According to PBEsol, Ga4Al3N7 [Imm2] has a volume of 11.0 Å³/atom. According to r2SCAN, a Zr atom occupying a Mg lattice site (Zr_Mg) (3-fold site) in hexagonal Mg₃BN₃ (1 out of 18) has a calculated widest gap near the Fermi level of 1.031 eV and a calculated gap between filled and empty levels of 0.000 eV. At the r2SCAN level, the (100) surface of ZrNb2N [P4/nmm] (6.6 Å film) shows a work function of 3.45 eV. At the PBEsol level, a Tl atom occupying an In lattice site (Tl_In) (5-fold site) in CaAu₂In₂ [P1̄] (1 out of 12) shows a density of states within about 0.4 eV of the Fermi level of 0.307 states/eV per atom. Experimentally, CdGeO3 (C2/c) has a volume of 12.98 Å³/atom (diffraction). At the MACE-MPA-0 (machine-learned potential) level, ilmenite-type CdGeO₃ shows a volume of 11.8 Å³/atom. At the HSE06 level, ZrNbMn₄ [F4̄3m] shows a density of states within about 0.4 eV of the Fermi level of 0.429 states/eV per atom, a spin polarisation near the Fermi level of 26.48 % and a largest spin moment on one atom of 3.847 μB. According to HSE06, a Ti atom occupying an In lattice site (Ti_In) (site 2 of 6) in In₆GaN₂As₅ [Cm] (1 out of 18) has a net spin moment of the cell of 0.556 μB and a largest spin moment on one atom of 0.532 μB. According to r2SCAN, TaCrAlC [P6̄m2] has a volume of 13.1 Å³/atom. At the PBEsol+D3(BJ) level, a neutral H interstitial in LiH2SeI [Pmma] (40-atom cell) shows a net spin moment of the cell of 1 μB and a largest spin moment on one atom of 0.275 μB. At the GAM level, Ca substituting for Zr in c-Zr3N4 [I-43d] (1 in 12) (remark: doubtful) shows a substitution energy of 3.41 eV. According to PET-OMat-S (machine-learned potential), the (001) face of AgCu₃ [Imma] (22.1 Å thin film) has a surface energy of 1.01 J/m2. At the r2SCAN level, Zn₃SSe₂ [Cc] shows a volume of 21.6 Å³/atom. Experimentally, Ba2FeWO6 (I4/m) has an ordered moment of 3.49 μB (for Fe, 10 K, neutron powder diffraction). At the PBEsol level, Ba₂FeWO₆ [Fm3̄m] shows a density of states within about 0.4 eV of the Fermi level of 0.260 states/eV per atom, a spin polarisation near the Fermi level of -99.68 % and a largest spin moment on one atom of 3.651 μB. According to HISS, LuTeH [P-6m2] has an electron effective mass of 0.28 m_e. According to PBEsol+D3(BJ), a Sn atom occupying a Te lattice site (Sn_Te) in wurtzite CdTe (1 out of 18) (remark: doubtful: it includes the strain energy of another functional's geometry) has a substitution energy of 2.61 eV. According to HSE06, Y₃InIr₄O₁₄ [R3̄m] has a formation energy of -1.87 eV/atom.